SevenNet-l3i5 (machine-learned potential) gives In3Ca2As3 (#99) (remark: without LO-TO splitting) a highest phonon wavenumber at q = 0 (without LO–TO splitting) of 191 cm^-1.
PET-OMat-S (machine-learned potential) gives Al4GaAs5 (#160) an incompressibility of 65 GPa.
PBE predicts that Ni2CoP3 (#36) has a maximum atom-resolved spin moment of 0.000 Bohr magnetons.
PBEsol gives a freestanding sheet of TaAlSe2Te2 a density of electronic states g(E) within roughly 0.2 eV on either side of the Fermi level of 0.274 states/eV per atom.
r²SCAN+rVV10 predicts that Ti3SrO6 (#123) has a V/N of 11.4 Å³ per atom.
LDA gives AlB3N4 (#187) (P = 4 GPa) a V/N of 9.4 Å³ per atom.
PET-OMat-S (machine-learned potential) gives Hf2ScKSe6 (#38) (remark: without LO-TO splitting) a highest phonon wavenumber at q = 0 (without LO–TO splitting) of 270 cm^-1.
PBE gives Co4GePt (#187) a calculated E_gap of 0.00 eV.
PBE gives Bi2LiNaO6 (#146) (remark: doubtful) a static dielectric constant ε_0 of 19.3.
MACE-MPA-0+D3(BJ) (machine-learned potential) gives AlGaIn2O6 (#146) (P = 10 GPa) a V/N of 10.2 Å³ per atom.
SevenNet-0 (machine-learned potential) gives Al2Cu (#164) a ΔH_f of -0.11 eV/atom. Experiment gives Al2Cu (θ, I4/mcm) a formation enthalpy of -40.2 kJ/mol, or -0.139 eV/atom.
PET-OMat-S (machine-learned potential) gives TiRuSi4 (#166) a V/N of 15.6 Å³ per atom.
LAK predicts that a sheet of BiSb5Se9 (+1.6% uniaxial strain in its plane, at right angles to a shortest lattice vector) has an IP of 5.54 eV.
PET-OMat-S (machine-learned potential) predicts that a freestanding sheet of WCu2S4 (uniaxial ΔL/L_0 = +1% along the in-plane direction orthogonal to a shortest lattice vector) has a strain energy E_s of 0.682 meV per atom and a uniaxial stress (tension positive) of 0.513 N/m.
PET-OMAD-S (machine-learned potential) gives Cu2O (#224) (biaxially strained by -1.2% in the (111) plane) a strain energy E_s of -0.576 meV per atom and a mean in-plane stress (negative in compression) of 0.171 GPa.
PET-OMat-S (machine-learned potential) gives HfSi7C8 (P3m1) a V/N of 11.2 Å³ per atom.
LDA predicts that SnMg2GeO6 (#146) (sheared by +4.5% between the [1-100] and [0001] axes) has a calculated minimum direct energy gap of 3.491 eV.
MS2 predicts that Ti2N2ClBr (#25) (remark: doubtful) has a harmonic mean of the directional hole effective masses of 0.354 m₀.
PBEsol predicts that Bi2OsFeI2 (#10) (biaxially strained by +3% in the (100) plane) has a V/N of 24.6 Å³ per atom.
LDA gives In3Ni2 (#164) (P = 3 GPa) a density of electronic states g(E) within roughly 0.2 eV on either side of the Fermi level of 0.311 states/eV per atom.
LDA predicts that Mn3Ge (#194) has a maximum atom-resolved spin moment of 1.367 Bohr magnetons. In the lab, Mn3Ge (P63/mmc) shows an ordered moment of 2.5 μB (for Mn, roughly, at 100 K, by neutron diffraction, on a powder).
RPBE predicts that MgGeN2 (P21/c) (-1% biaxial strain in the (010) plane) has a V/N of 13.0 Å³ per atom.
SevenNet-0 (machine-learned potential) gives Zn4CuMn3 (#229) (biaxially strained by -2% in the (111) plane) a V/N of 13.4 Å³ per atom.
PBEsol gives InAlSb2 (Pmn21) (+1.5% biaxial strain in the (100) plane) a strain energy E_s of 4.092 meV per atom and a mean in-plane stress (negative in compression) of 1.373 GPa.